formula; symmetry; system; functional; remark; result; experiment
LaIrH6; R-3m, No. 166; +1.2% (11-20) biaxial strain; MACE-MPA-0 (machine-learned potential); -; volume 9.7 Å³/atom; -
chalcopyrite CuBSe2; I-42d; -; DFT (LDA); -; volume 16.1 Å³/atom; -
pilsenite (Bi4Te3); R-3m; at 1.5 GPa; DFT (LDA); without LO-TO splitting; highest zone-center phonon frequency 139 cm-1; Bi4Te3 (R-3m): highest zone-centre phonon = 132.2 cm⁻¹ (film, 50 nm, Raman)
MgCu2GeTe4; I-42m; +1.5% biaxial strain in the (001) plane; DFT-r2SCAN; -; lowest optical phonon at the zone centre (negative if imaginary) 50.50 cm⁻¹; -